Computed values

Crystal; Space group; System; observed; Theory; Remark; Result
Cd3CTe; Pmmm, No. 47; -; -; DFT-PBE; -; density of states within about 0.2 eV of the Fermi energy 0.236 states/eV per atom
Zr5CO4; R-3m, No. 166; at 6 GPa; -; DFT-PBEsol; -; calculated energy gap 0.00 eV
intermetallic CoNi4Cu5; P-6m2, No. 187; biaxially strained by -2.25% in the (0001) plane; -; DFT-PBE; doubtful; V/N 11.0 Å^3/atom
2H-molybdenum ditelluride; -; +2% (0001) biaxial strain, out-of-plane dimension fixed; unstrained MoTe2 (P63/mmc): highest zone-centre phonon 290 cm⁻¹ (micro-Raman); rev-vdW-DF2; without LO-TO splitting; highest optical phonon frequency at Γ 280 1/cm